Computed values

crystal & symmetry & system & measured & functional & remark & result \\
\hline
trigonal HgZnS$_2$ & P3m1, trigonal & - & - & GW (G₀W₀@PBE) & - & theoretical direct gap E$_g$,dir 0.907 eV \\
monoclinic Ge$_5$STe$_4$ & Cm, monoclinic & - & - & r2SCAN meta-GGA & - & shortest Te–neighbor distance in the first coordination shell 2.790 Å; longest Te bond length in the first coordination shell 3.349 Å \\
orthorhombic LiGaSe$_2$ & - & - & - & WC & - & effective mass of electrons 0.24 mₑ \\
AgCuAs₂Te₂ & Pmn2₁ & - & - & PET-OMat-S (machine-learned potential) & - & average volume per atom 27 A^3/atom \\
TiSe$_2$ & - & ultrathin sheet & - & HSEsol & - & valence band maximum below the vacuum level 6.7 eV \\
tetragonal PbBiSbTe$_4$ & I$\bar{4}$m2, tetragonal & - & - & PET-OMat-S (machine-learned potential) & - & formation enthalpy -0.1 eV per atom \\
trigonal YInGa$_2$O$_6$ & P$\bar{3}$m1, trigonal & - & - & SevenNet-0+D3(BJ) (machine-learned potential) & - & VRH shear modulus G 63.11 GPa; VRH-averaged elastic modulus E 167.9 GPa; C11 232.7 GPa; C12 129.3 GPa; C13 130.8 GPa; C33 238.0 GPa \\
orthorhombic Pb$_3$SeO$_6$ & Cmcm, orthorhombic & - & - & r2SCAN meta-GGA & doubtful: it includes the strain energy of another functional's geometry & formation enthalpy -1.2 eV per atom \\
orthorhombic HfV$_3$Si$_4$ & Pmm2, orthorhombic & -2% biaxial strain in the (100) plane & - & DFT (PBE) & - & longest V bond length in the first coordination shell 3.259 Å; out-of-plane strain ε$_⊥$ for the (100) orientation 3.088 % \\
tetragonal GeO$_2$ & - & -0.5% biaxial strain in the (001) plane & unstrained GeO2 (rutile, P42/mnm): band gap 4.68 eV & GW (G₀W₀@PBEsol) & - & theoretical direct gap E$_g$,dir 3.735 eV \\
fcc Li & - & - & volume 21.35 Å³/atom (diffraction) & DFT (PBEsol) & - & average volume per atom 20 A^3/atom \\
CaCl2-type VO$_2$ & - & - & - & SCAN & - & average DOS within approximately ±0.4 eV of the Fermi level 0.443 states/eV per atom; spin polarisation near the Fermi level 99.40 %; maximum spin magnetic moment on a single atom 1.107 μ_B \\
PbMnO3 & P63/mmc & - & - & PET-OMat-S (machine-learned potential) & - & average volume per atom 13 A^3/atom \\
M-type LuTaO$_4$ & C2/c, monoclinic & - & LuTaO4 (P2/c): volume 11.92 Å³/atom (diffraction) & DFT (PBE) & doubtful & average volume per atom 12 A^3/atom \\
tetragonal CsKGe$_2$Cl$_6$ & P4/mmm, tetragonal & at 3 GPa & - & DFT (PBEsol) & - & unit-cell parameter a 5.031 Å; length of lattice vector c 10.07 Å; crystal density 3.453 g/cc; mean nearest-neighbor separation 2.714 Å; shortest Ge–neighbor distance in the first coordination shell 2.493 Å; longest Ge bond length in the first coordination shell 2.543 Å \\
ordered In₀.₂₅Ga₀.₂₅Al₀.₅P & R3m, #160 & +1.5% [0001] uniaxial strain, lateral dimensions fixed & - & DFT (PBEsol) & - & theoretical energy gap 1.1 eV \\